According to B3LYP, Pt2Ti2GeSi (space group R3m) has a theoretical band gap of 2.1 eV.

According to hybrid DFT (HSE06), AuInSb2 (space group P4mm) has a theoretical band gap of 0.0 eV.

At the hybrid DFT (HSE06) level, Al3Fe4Ge (space group P4/mmm) (remark: doubtful: it relaxed to a cell whose proportions differ from the given one's by over 8%) shows a theoretical band gap of 0.0 eV.

At the AM05 level, ZnGa2Se4 (space group P-42m) shows a theoretical band gap of 1.2 eV. In the lab, ZnGa2Se4 (phase not stated) shows a band gap of 2.2 eV (298 K, approximate).

According to AM05, Ni6Pt2PdMn3 (space group C2/m) has a theoretical band gap of 0.0 eV.

According to SG4, L12 Pt3Hf (space group Pm-3m) (biaxially strained by -2.25% in the (001) plane) has a theoretical band gap of 0.0 eV.

According to CAM-B3LYP, Zn2Hg2CdSe5 (space group I-4m2) (ε_biax = +2% in the (001) plane, all other strains zero) has a theoretical band gap of 3.1 eV.

At the DFT (r2SCAN) level, AgZnY6 (space group I4/mmm) shows a theoretical band gap of 0.0 eV.

At the AM05 level, RuWV4 (space group Cmmm) (ε_biax = -3% in the (001) plane, all other strains zero) shows a theoretical band gap of 0.0 eV.

According to PBE0-1/3, SnHfS4 (space group P3m1) (biaxially strained by +0.75% in the (0001) plane) has a theoretical band gap of 3.2 eV.

At the TPSS level, LuSbI6 (space group C2) (ε_biax = +2% in the (001) plane, all other strains zero) shows a theoretical band gap of 2.6 eV.

According to r²SCAN+rVV10, BiOsBa2O6 (space group R-3) (3 GPa) (remark: not the ground state) has a theoretical band gap of 1.0 eV.

At the DFT (r2SCAN) level, rhombohedral Al4C3 (space group R-3m) (+5.4% shear deformation between [0001] and [11-20]) shows a theoretical band gap of 1.6 eV. In the lab, unstrained Al4C3 (R-3m) shows a band gap of 3.0 eV (approximate value).

According to vdW-DF-cx, Ag2InAu2Sb (space group P-4m2) has a theoretical band gap of 0.0 eV.

According to optB88-vdW, Mo8Ta (space group I4/mmm) has a theoretical band gap of 0.0 eV.

At the evGW@r²SCAN level, Zn4SSe3 (space group P3m1) (biaxially strained by -1% in the (0001) plane) shows a theoretical band gap of 3.1 eV.

According to DFT-PBEsol, BiBa2SbO6 (space group R-3) has a theoretical band gap of 1.9 eV.

At the evGW0@PBEsol level, KRbS (space group P4_2/mmc) shows a theoretical band gap of 3.8 eV.

At the rSCAN level, Ti2Si3 (space group Fdd2) shows a theoretical band gap of 0.0 eV.

According to r²SCAN0, stannite SnZnCu2S4 (ε_[100] = +3%, uniaxial) has a theoretical band gap of 1.9 eV.

At the M06-HF level, Zn3MgS2Se2 (space group R3m) (ε_[0001] = -0.5%, uniaxial) shows a theoretical band gap of 7.8 eV.

According to hybrid DFT (HSE06), Be2RbF5 (space group C2) (+4.5% shear deformation between [010] and [100]) has a theoretical band gap of 9.6 eV.

At the hybrid DFT (HSE06) level, Zn2Ni3CoSc6 (space group I4mm) (biaxially strained by +1.6% in the (001) plane) shows a theoretical band gap of 0.0 eV.

At the DD-r²SCANH level, CdZn5MgO7 (space group Cm) shows a theoretical band gap of 2.7 eV.

According to DFT-PBEsol, chalcopyrite MgSiAs2 (space group I-42d) (+5.4% shear strain between [001] and [100]) has a theoretical band gap of 0.9 eV. In the lab, unstrained MgSiAs2 (I-42d) shows a band gap of 1.83 eV.

At the rev-vdW-DF2 level, PbCd4S3Te2 (space group R3m) (lattice fixed to that of Cd4HgS3Te2) shows a theoretical band gap of 0.3 eV.

At the GW (G₀W₀@PBEsol) level, ZnMg3S4 (space group Cmmm) shows a theoretical band gap of 2.4 eV.

At the DFT-PBEsol level, V4NiZn5O16 (space group C2/m) shows a theoretical band gap of 1.2 eV.

According to HSE06+D3(BJ), 3R-WS2 (space group R3m) (+1.5% shear strain between [1-100] and [11-20]) has a theoretical band gap of 1.6 eV. Experimentally, unstrained WS2 (3R, R3m) has an optical gap of 2.07 eV.

According to HISS+SOC, hR24-WB3 (space group R-3m) has a theoretical band gap of 0.0 eV.

According to sX-LDA, HfZrO4 (space group P21/m) has a theoretical band gap of 5.8 eV.

According to HSEsol, VBaO2 (space group R-3m) (remark: not the ground state; doubtful) has a theoretical band gap of 0.5 eV.